Within SevenNet-0 (machine-learned potential), cubic Hf₂NOZr₆ [No. 225] (under uniaxial strain of +1% in the [110] direction) is found to have a volume of 19 Å³/atom. Within DFT (LDA), rocksaline MgN₂W ((0001)-plane biaxial strain: +1%) is found to have a mean electron mass of 0.45 m_e. tetrataenite (FeNi) (under uniaxial strain of -1.2% in the [001] direction) was studied in DFT (r2SCAN), where its net moment equals 1.7 μB/atom. When unstrained Fe0.5Ni0.5 (alloy, Fm-3m) is measured, the saturation moment per atom is 1.69 μB (experimental value quoted from Swartzendruber et al.). trigonal CoO₂Se₂Sr₂Zn [No. 156] was studied in MACE-MPA-0 (machine-learned potential), where its bulk modulus equals 53 GPa. Within HSEsol, hexagonal barium silver silicide BaAg₂Si [No. 194] is found to have a density of states within about 0.2 eV of the Fermi level of 0.295 states/eV per atom. tetragonal intermetallic Pt₃Ni [No. 123] (ε = +1.6% along [001], all other strain components zero) was studied in WC, where its density of states within about 0.2 eV of the Fermi level equals 1.514 states/eV per atom, its mean Fermi velocity equals 3.253 10⁵ m/s, its spin polarisation near the Fermi level equals -20.98 % and its largest spin moment on one atom equals 0.763 μB. tetragonal copper gallium titanium sulfide Cu₂GaTiS₄ [No. 82] was studied in WC, where its density of states within about 0.2 eV of the Fermi level equals 0.356 states/eV per atom, its spin polarisation near the Fermi level equals 98.95 % and its largest spin moment on one atom equals 0.871 μB. C3H20N4O10 [Fmm2] (at 4 GPa) was studied in optB86b-vdW (remark: doubtful), where its hole mass (harmonic mean over directions) equals 4.956 m_e. Within DFT (r2SCAN), AuAg [P4/nmm] is found to have a volume of 18 Å³/atom. Within MACE-MPA-0 (machine-learned potential), orthorhombic Br₃CsPb (under uniaxial strain of -0.8% in the [010] direction) is found to have an energy relative to the unstrained cell of 0.148 meV/atom and a uniaxial stress, positive in tension of -0.143 GPa. orthorhombic Cu₂GeHgSe₃Te [No. 40] was studied in BEEF-vdW (remark: doubtful: it includes the strain energy of another functional's geometry), where its energy of formation equals -0.2 eV/atom. Within SevenNet-0 (machine-learned potential), cubic titanium hafnium oxide Ti₃HfO [No. 221] is found to have a bulk modulus of 172 GPa. RbCdCl2Br [P4/mmm] (+2% uniaxial strain along [001]) was studied in DFT (LDA), where its mean electron mass equals 0.19 m_e. Within DFT (r2SCAN), Ir3Si2 [P-3m1] (-2% biaxial strain in the (0001) plane) is found to have a strain normal to the (0001) plane of 3.083 %. Within HSEsol+SOC, AgInGa5 [P4/mmm] (+2.4% biaxial strain in the (110) plane) is found to have a calculated band gap of 0.0 eV. Ni2Se3 [R-3] (-1.5% biaxial strain in the (0001) plane, other dimensions held) was studied in hybrid DFT (HSE06), where its calculated band gap equals 0.0 eV. Within DFT-PBEsol, tetragonal lanthanum platinum palladium boride La₂Pt₂Pd₄B [No. 139] ((001)-plane biaxial strain: -1%) is found to have a density of states within about 0.2 eV of the Fermi level of 0.410 states/eV per atom, an energy relative to the unstrained cell of 1.822 meV/atom and a mean in-plane stress, positive in tension of -2.093 GPa. Within DFT-PBEsol, tetragonal intermetallic YLi₂Sn₂ [No. 129] (remark: doubtful) is found to have a density of states within about 0.2 eV of the Fermi level of 0.373 states/eV per atom. tetragonal intermetallic U₂Ir₂Ga [No. 127] was studied in DFT (LDA) (remark: doubtful), where its volume equals 19 Å³/atom. rhombohedral S₂Sb₂Se [No. 166] was studied in HSE06+D3, where its elastic constant C33 equals 25.05 GPa, its elastic constant C44 equals 9.58 GPa and its Poisson's ratio (Hill average) equals 0.251. monoclinic intermetallic CrAu₅ [No. 12] (under uniaxial strain of -1% in the [001] direction) was studied in DFT-PBEsol, where its lattice constant a equals 4.985 Å, its lattice constant b equals 8.569 Å, its lattice constant c equals 4.912 Å, its density equals 17.34 g/cm³, its mean distance to the nearest neighbour equals 2.823 Å and its shortest distance from Au to its first shell of neighbours equals 2.789 Å. Within hybrid DFT (HSE06), WRh3 [P63/mmc] is found to have a density of states within about 0.2 eV of the Fermi level of 0.558 states/eV per atom, a shear modulus (Hill average) of 151.9 GPa, a Young's modulus (Hill average) of 395.0 GPa, an elastic constant C11 of 524.4 GPa, an elastic constant C12 of 201.0 GPa and an elastic constant C13 of 233.6 GPa. monoclinic ordered InP₀.₃₇₅Sb₀.₆₂₅ [No. 8] (ordered Cm structure with 46% unlike-atom pairs) was studied in hybrid DFT (HSE06) (remark: doubtful: it includes the strain energy of another functional's geometry), where its energy relative to the Cm order with 54% unlike pairs equals 15.46 meV/atom. Within hybrid DFT (HSE06), hexagonal barium platinum iridium antimonide Ba₂PtIrSb₂ [No. 187] is found to have an elastic constant C33 of 80.16 GPa, an elastic constant C44 of 21.62 GPa, a Poisson's ratio (Hill average) of 0.334, a longitudinal speed of sound in a polycrystal of 3.436 km/s, a transverse speed of sound in a polycrystal of 1.715 km/s and an elastic Debye temperature of 185.6 K. P [R-3m] (at 2 GPa) was studied in HSE06+D3, where its calculated band gap equals 2.4 eV. As measured, P (black phosphorus (orthorhombic), Cmce) at ambient pressure has a band gap of 0.33 eV (4.4 K, scanning tunneling spectroscopy). monoclinic lead cadmium sulfide PbCd₂S₃ [No. 15] was studied in hybrid DFT (HSE06), where its calculated smallest direct gap equals 1.833 eV. Within DFT (r2SCAN), tetragonal intermetallic TiTa₄W₅ [No. 123] is found to have a lattice constant a of 3.223 Å, a lattice constant c of 16.06 Å, a density of 16.84 g/cm³ and a mean distance to the nearest neighbour of 2.785 Å. tetragonal CSe₂ [No. 136] was studied in HSE06+D3, where its calculated smallest direct gap equals 3.257 eV. orthorhombic scandium silver hafnium sulfide ScAgHfS₄ [No. 74] (under uniaxial strain of -3% in the [010] direction) was studied in hybrid DFT (HSE06), where its volume equals 22 Å³/atom. Within PET-OMat-S (machine-learned potential), PbSrPBr [R3m] is found to have a lowest optical phonon at the zone centre (negative if imaginary) of 57.67 cm⁻¹. Within DFT-PBEsol, orthorhombic intermetallic TaPt₆Pb [No. 38] is found to have a volume of 16 Å³/atom. Within hybrid DFT (HSE06), tetragonal intermetallic Pd₆NiBi [No. 123] (under uniaxial strain of -2% in the [001] direction) is found to have a density of states within about 0.2 eV of the Fermi level of 0.402 states/eV per atom, a spin polarisation near the Fermi level of -22.64 % and a largest spin moment on one atom of 1.526 μB.